PBE0-1/3 run on La2Ti2SiO9 in C2/m, Sn substituting for Ti (site 1 of 2), 1 in 4 finished: calculated widest gap near the Fermi level = 6.324 eV, calculated gap between filled and empty levels = 6.324 eV
HSE06 hybrid DFT run on HgZn3STe3 in P3m1, neutral vacancy on the Zn sublattice (next to 3 S and 1 Te), 32-atom simulation cell finished: calculated widest gap near the Fermi level = 1.359 eV, calculated gap between filled and empty levels = 0.000 eV
HSE12 run on ordered Hf0.5Ti0.5O2 in Pnc2, Pd-for-Ti substitution, substitution level 1/4 finished: calculated widest gap near the Fermi level = 3.443 eV, calculated gap between filled and empty levels = 3.443 eV; vs measured: Hf0.5Ti0.5O2 (orthorhombic, Pbcn): optical gap = 3.42 eV (nanostructure, nanocrystalline sputtered film, allowed indirect transition, optical transmission)
HSE12s run on wurtzite-stannite Cu2ZnGeS4 in Pmn21, C substituting for Ge, 1 in 4 finished: calculated widest gap near the Fermi level = 2.222 eV, calculated gap between filled and empty levels = 2.222 eV; vs measured: undoped Cu2ZnGeS4 (orthorhombic, Pmn21): band gap = 2.0 eV
HSE12 run on Y6Mn2Al2PS13 in P1 (remark: not the ground state) finished: calculated widest gap near the Fermi level = 1.220 eV, calculated gap between filled and empty levels = 1.220 eV, largest spin moment on one atom = 4.377 μB
DD-r2SCANH run on karrooite (MgTi2O5), Co-for-Ti substitution, substitution level 1/12 (remark: doubtful) finished: calculated widest gap near the Fermi level = 3.130 eV; vs measured: undoped MgTi2O5 (pseudobrookite, Cmcm): band gap = 3.4 eV
DD-PBE0 run on La2SnO5 in Pbam, Bi-for-Sn substitution, substitution level 1/4 (remark: doubtful: a hybrid seldom loses a moment, so this one has probably kept a false state from its start) finished: calculated widest gap near the Fermi level = 2.486 eV, calculated gap between filled and empty levels = 0.000 eV, net spin moment of the cell = 0.000 μB, largest spin moment on one atom = 0.000 μB
r2SCAN meta-GGA run on YAgSnTe3 in P21/m finished: calculated widest gap near the Fermi level = 1.091 eV, calculated gap between filled and empty levels = 1.091 eV
DFT (PBEsol) run on Ba2TiSnO6 in Fm-3m, K-for-Ba substitution, substitution level 1/8 finished: calculated widest gap near the Fermi level = 3.046 eV, calculated gap between filled and empty levels = 0.000 eV
SCAN+rVV10 run on Ba5Sb4 in P21/c, Ra-for-Ba substitution (site 1 of 3), substitution level 1/20 finished: calculated widest gap near the Fermi level = 0.360 eV, calculated gap between filled and empty levels = 0.360 eV
PBEsol+D3(BJ) run on chalcopyrite CuGaS2 finished: calculated widest gap near the Fermi level = 0.810 eV, calculated gap between filled and empty levels = 0.810 eV; vs measured: band gap = 2.43 eV (chalcopyrite, 300 K)
B3LYP run on Cu2CdSiS4 in Pmn21, Zr substituting for Cu, 25% Zr (remark: doubtful: a hybrid seldom loses a moment, so this one has probably kept a false state from its start) finished: calculated widest gap near the Fermi level = 0.422 eV, calculated gap between filled and empty levels = 0.000 eV, net spin moment of the cell = 0.000 μB, largest spin moment on one atom = 0.000 μB; vs measured: undoped Cu2CdSiS4 (wurtz-stannite, Pmn21): band gap = 2.45 eV (300 K, indirect)
DSH run on ordered AuBr0.5I0.5 in Cmme finished: calculated widest gap near the Fermi level = 2.907 eV, calculated gap between filled and empty levels = 2.907 eV
HSE06 hybrid DFT run on LiVSe2 in R3m, Mg-for-vanadium substitution, substitution level 1/7 finished: calculated widest gap near the Fermi level = 0.790 eV, calculated gap between filled and empty levels = 0.000 eV, net spin moment of the cell = 11 μB, largest spin moment on one atom = 1.978 μB
HSE06 hybrid DFT run on Ge in P43212 finished: calculated widest gap near the Fermi level = 0.946 eV, calculated gap between filled and empty levels = 0.946 eV
HSE06 hybrid DFT run on Ga6AlP4As3 in Imm2, Sn-for-Ga substitution (site 6 of 6), substitution level 1/12 finished: calculated widest gap near the Fermi level = 1.449 eV, calculated gap between filled and empty levels = 0.000 eV
r2SCAN+D3(BJ) run on YVO4 in I41/amd, Ir-for-vanadium substitution, with 25% iridium (remark: doubtful) finished: calculated widest gap near the Fermi level = 1.492 eV; vs measured: undoped YVO4 (I41/amd): band gap = 3.5 eV
DFT (PBEsol) run on Na2YBiTe4 in P2/m finished: calculated widest gap near the Fermi level = 1.378 eV, calculated gap between filled and empty levels = 1.378 eV
DD-RSH-CAM run on FrRb3Te2 in P-4m2, neutral vacancy on the Rb sublattice (site 1 of 3), 24-atom simulation cell finished: calculated widest gap near the Fermi level = 2.370 eV, net spin moment of the cell = 1 μB, largest spin moment on one atom = 0.158 μB
vdW-DF2 run on K2CoV2O7 in P-421m, N-for-O substitution (next to 2 V), substitution level 1/14 finished: calculated widest gap near the Fermi level = 0.633 eV, calculated gap between filled and empty levels = 0.000 eV
HSE06 hybrid DFT run on La3NbO7 in Cmcm finished: calculated widest gap near the Fermi level = 4.347 eV, calculated gap between filled and empty levels = 4.347 eV; vs measured: La3NbO7 (phase not stated): band gap = 3.9 eV (powder)
HSE06 hybrid DFT run on Ga3PAsSb in P-4m2, Bi-for-As substitution, substitution level 1/4 finished: calculated widest gap near the Fermi level = 0.839 eV, calculated gap between filled and empty levels = 0.839 eV
r2SCANh run on In5GaN6 in P2 finished: calculated widest gap near the Fermi level = 0.720 eV, calculated gap between filled and empty levels = 0.720 eV
HSE06 hybrid DFT run on Y2Si2O7 in P21/m, S-for-O substitution (site 5 of 5), substitution level 1/28 finished: calculated widest gap near the Fermi level = 6.319 eV, calculated gap between filled and empty levels = 6.319 eV
HSE03+SOC run on LiNbO3-type LiTaO3 finished: calculated widest gap near the Fermi level = 5.031 eV, calculated gap between filled and empty levels = 5.031 eV; vs measured: band gap = 4.7 eV
LC-ωPBE run on rhombohedral BiAlO3 in R3c, Fe-for-Al substitution, substitution level 1/8 finished: calculated widest gap near the Fermi level = 8.307 eV, calculated gap between filled and empty levels = 8.307 eV, net spin moment of the cell = 5 μB, largest spin moment on one atom = 4.225 μB
HSE06 hybrid DFT run on MgCu2SiS2Se2 in C2, As-for-S substitution, substitution level 1/8 finished: calculated widest gap near the Fermi level = 1.764 eV, calculated gap between filled and empty levels = 0.000 eV
HSE12+SOC run on SnSCNF in Pnma finished: calculated widest gap near the Fermi level = 3.926 eV, calculated gap between filled and empty levels = 3.926 eV
r2SCAN meta-GGA run on alpha-Na2Cr2O7 finished: calculated widest gap near the Fermi level = 2.816 eV, calculated gap between filled and empty levels = 2.816 eV
r2SCAN+D3(BJ) run on Mg5VO6 in C2/m (remark: doubtful: the result may have an error that comes from the set-up or the analysis) finished: calculated widest gap near the Fermi level = 1.937 eV
LC-ωPBE run on metacinnabar (HgS), Co-for-Hg substitution, substitution level 1/16 finished: calculated widest gap near the Fermi level = 5.134 eV, calculated gap between filled and empty levels = 5.134 eV, net spin moment of the cell = 3 μB, largest spin moment on one atom = 2.557 μB; vs measured: HgS (F-43m): optical gap = 0.54 eV (film, absorption edge from transmission and reflection)
HSE06 hybrid DFT run on FrY2F7 in Cmmm, neutral F vacancy (site 3 of 3), 30-atom cell finished: calculated widest gap near the Fermi level = 6.479 eV, calculated gap between filled and empty levels = 1.360 eV, net spin moment of the cell = 1 μB, largest spin moment on one atom = 0.062 μB